Calculated properties

rock-salt LaN by r2SCAN meta-GGA → V/N 19 Å³ per atom [experimental value: volume 18.30 Å³/atom (diffraction)]
Nb2Ru2CN [No. 74] by r2SCAN meta-GGA → V/N 12 Å³ per atom